First-principles data

SmCu2Sn2 in P4/nmm, tetragonal, (100) face, film 4.4 angstroms in thickness / PET-OMat-S (machine-learned potential) / surface energy per unit area: 0.8 J/m²
CuTiGe in P63mc, hexagonal, (11-20) face, film 4.1 angstroms in thickness / r²SCAN+SOC / vacuum work function: 4.4 eV
Sn4S6SeTe in P3m1, trigonal / LDA (remark: doubtful) / DOS within ~0.4 eV of E_F: 0.154 states/eV per atom
CaSc2Pd2 in P4/mbm, tetragonal, neutral calcium monovacancy, pure-element reservoirs, 30-atom supercell / HSE06 (remark: doubtful: it includes the strain energy of another functional's geometry) / formation energy: 0.9 eV
CaSnO3 in Pnma / HISS+SOC / calculated band-gap energy: 5.2 eV [experiment: band gap 4.4 eV (powder, diffuse reflectance)]
PdBiTe in P213, (001) surface, 6.6 Å film / r²SCAN+SOC / ionization energy: 4.7 eV
RuCo6 in R-3m, rhombohedral, iron at the cobalt position (site 3 of 3), with 16.7% iron / PBEsol+DMFT / maximum long-time d-shell magnetic moment in the paramagnetic phase: 1.539 μB / instantaneous d-shell moment (maximum over sites): 2.283 μB
Z phase (TaCrN), (101) face, film 11.1 angstroms in thickness / r2SCAN / DOS within ~0.2 eV of E_F: 0.459 states/eV per atom
Fe8Pt in I4/mmm, tetragonal, neutral platinum on the iron site (next to 12 Fe and 2 Pt), 27 atoms/cell / PBEsol / DOS within ~0.4 eV of E_F: 0.922 states/eV per atom / spin polarisation near the Fermi level: -2.37 % / net spin magnetisation per cell: 58.19 μB / highest spin moment of any atom: 2.543 μB
La2Ni9Si in Cmmm, orthorhombic, neutral lanthanum monovacancy, 36 atoms/cell / PBEsol / DOS within ~0.4 eV of E_F: 1.143 states/eV per atom
KNa2YBrCl5 in P1, triclinic / SCAN (remark: doubtful) / conduction-band effective mass: 4.37 m0
MgVF6 in R-3, Cl substituting for F, 1 in 24 / r2SCAN (remark: doubtful: the cells may differ in a second way, such as a distortion that only some of them made, so their differences needn't come from the stated change) / DOS within ~0.4 eV of E_F: 0.115 states/eV per atom